MS2 predicts that monoclinic ScCu2InO4 [C2/m, monoclinic] has a mean electron effective mass of 0.53 electron masses.

GGA-PBE predicts that substitutional germanium on the arsenic site in tetragonal InGa2P2As [I-4m2, tetragonal] (site fraction 1/5) has a substitution energy of 1.38 eV.

r²SCAN gives rhombohedral NaCrSe2 [R-3m, rhombohedral] a largest spin moment on one atom of 2.973 μB. When NaCrSe2 (R-3m) is measured, the ordered moment is 2.3 μB (for Cr, neutron diffraction).

PBE+U predicts that anatase titanium dioxide (110) [I41/amd, tetragonal] (8.0 Å thick film) has a computed band gap of 3.17 eV. In the lab, bulk TiO2 (anatase, I41/amd) shows a band gap of 3.2 eV.

AM05 predicts that monoclinic GeSi2 (001) [C2/c, monoclinic] (H-terminated 6.5 Å slab) has a computed smallest direct gap of 1.220 eV.

HSE predicts that trigonal Ga3P2Sb [P3m1, trigonal] has a computed band gap of 0.62 eV. Measurements on Ga3P2Sb (alloy, F-43m) find a band gap of 1.65 eV (film).

GGA-PBEsol gives a neutral N interstitial in Ag5Pb2O6 [P-31m] (26-atom cell) a density of states within about 0.4 eV of the Fermi level of 0.169 states/eV per atom.

r²SCAN gives substitutional niobium on the zirconium site in baddeleyite (zirconia) (25% Nb-doped) a net spin moment of the cell of 1 μB and a largest spin moment on one atom of 0.715 μB.

PET-OMat-S (machine-learned potential) predicts that cubic Li2AgGe (110) [Fm-3m, cubic] (6.6 Å thick film) has a surface energy of 0.66 J/m².

DFT-LDA predicts that a nanosheet of monoclinic SnGeS2Se2 [Pm, monoclinic] (layer count 1) (remark: doubtful) has an electron affinity of 5.80 eV.

GGA-PBEsol predicts that orthorhombic Si3GeSn2 [Imm2, orthorhombic] has a volume of 24.7 Å³ per atom.

GGA-PBE gives the (001) surface of chlorargyrite (silver chloride) (14.0 Å thick film) a mean distance to the nearest neighbour of 2.781 Å, a distance between the film's outermost nuclei of 11.36 Å and a shortest distance between two atoms of 2.747 Å.

GGA-PBEsol predicts that a neutral Te vacancy (site 3 of 6) in a sheet of ScInSb2Te6 (20-atom cell) has a height between the outermost atoms of 7.446 Å, a mean outward shift of the defect site's first shell of neighbours of -0.039 Å and a largest shift of a host atom of 0.419 Å.

r²SCAN predicts that tetragonal Cs2Cd2I5Br [I4/mmm, tetragonal] has a density of 4.841 g/cm³, a mean distance to the nearest neighbour of 3.165 Å, a lattice constant a of 8.461 Å, a lattice constant c of 11.55 Å, a mean distance from Br to its 2 nearest neighbours of 2.798 Å and a mean distance from I to its 2 nearest neighbours of 2.989 Å.

PET-MAD-S 1.6 (machine-learned potential) gives trigonal AgCuAl [P3m1, trigonal] an elastic constant C44 of 32.84 GPa, a Poisson's ratio (Hill average) of 0.347, a longitudinal speed of sound in a polycrystal of 4.470 km/s, a transverse speed of sound in a polycrystal of 2.163 km/s and an elastic Debye temperature of 294.6 K.

GGA-PBEsol predicts that a neutral palladium vacancy (next to 12 Pd) in cubic LiPd7 [Fm-3m, cubic] (Pd-rich environment, 32 atoms per supercell) has a formation energy of 1.76 eV.

DFT-LDA predicts that a nanosheet of Td-tungsten ditelluride (3-layer slab) has a density of states within about 0.2 eV of the Fermi level of 0.218 states/eV per atom.

MACE-MPA-0 (machine-learned potential) predicts that tetragonal B8AsP3Sb4 [I-4m2, tetragonal] has a bulk modulus of 132 GPa.

GGA-PBEsol predicts that rutile hafnium oxide [P42/mnm, tetragonal] (remark: doubtful: it includes the strain energy of another functional's geometry) has a formation energy of -3.62 eV per atom. When HfO2 (phase not stated) is measured, the formation enthalpy is -1118 kJ/mol (298 K).

GGA-PBEsol predicts that ferroelectric lithium niobate (11-20) (7.7 Å thick film) has an electron affinity of 4.30 eV. Measurements on LiNbO3 (R3c) find an electron affinity of 1.5 eV.

r²SCAN predicts that tetragonal RbNaF2 (110) [P4/mmm, tetragonal] (5.3 Å thick film) has a surface energy of 0.10 J/m².

r²SCAN predicts that the neutral lithium interstitial in orthorhombic Hf3ZrO8 [Pmm2, orthorhombic] (vs. pure elements, 24 atoms/cell) (remark: doubtful: it includes the strain energy of another functional's geometry) has a formation energy of 2.20 eV.

PET-OMat-S (machine-learned potential) gives a neutral C vacancy in CaCN2 [C2/m] (under -0.5% of biaxial strain in the (0001) plane, 32-atom cell, from the pure elements) a formation energy of 3.35 eV.

DFT-LDA predicts that the (010) surface of Ga3AlP3As [Cm] (9.8 Å film) (remark: doubtful: it includes the strain energy of another functional's geometry) has a surface energy of 0.94 J/m².

PBE+D3(BJ) predicts that a neutral nitrogen vacancy (site 4 of 8) in monoclinic GeSi2N4 [Pm, monoclinic] (vs. pure elements, 28 atoms/cell) (remark: doubtful: it includes the strain energy of another functional's geometry) has a formation energy of 5.53 eV.

GGA-PBE predicts that a neutral silicon-on-tin antisite defect in tetragonal Mg2SnSiN4 [I-4, tetragonal] (32-atom supercell) has a computed widest gap near the Fermi level of 2.394 eV and a computed gap between filled and empty levels of 2.394 eV.

GGA-PBEsol predicts that a neutral nitrogen vacancy in B1 hafnium nitride (32-atom supercell) has a density of states within about 0.4 eV of the Fermi level of 0.321 states/eV per atom.

PBE+D3(BJ) predicts that monoclinic BiSbS2Te [Cm, monoclinic] (remark: doubtful) has a hole mass (harmonic mean over directions) of 0.427 m_e.

PBE+D3(BJ) gives a nanosheet of monoclinic HfSSe [P21/m, monoclinic] (layer count 1) (remark: doubtful: the result may have an error that comes from the set-up or the analysis) a mean electron effective mass of 0.37 electron masses.

GGA-PBEsol predicts that trigonal IrCo3Ni2 (10-10) [P-3m1, trigonal] (4.4 Å thick film) has a surface energy of 2.70 J/m².

GGA-PBEsol gives a neutral oxygen vacancy (next to 1 Cd and 3 Zn) in trigonal CdZnO2 [P3m1, trigonal] (vs. pure elements, 32 atoms/cell) a formation energy of 3.31 eV.

SevenNet-l3i5 (machine-learned potential) gives a neutral carbon vacancy (next to 3 Ti and 3 Zr) in trigonal ZrTi2C3 [P-3m1, trigonal] (vs. pure elements, 24 atoms/cell) a formation energy of 0.56 eV.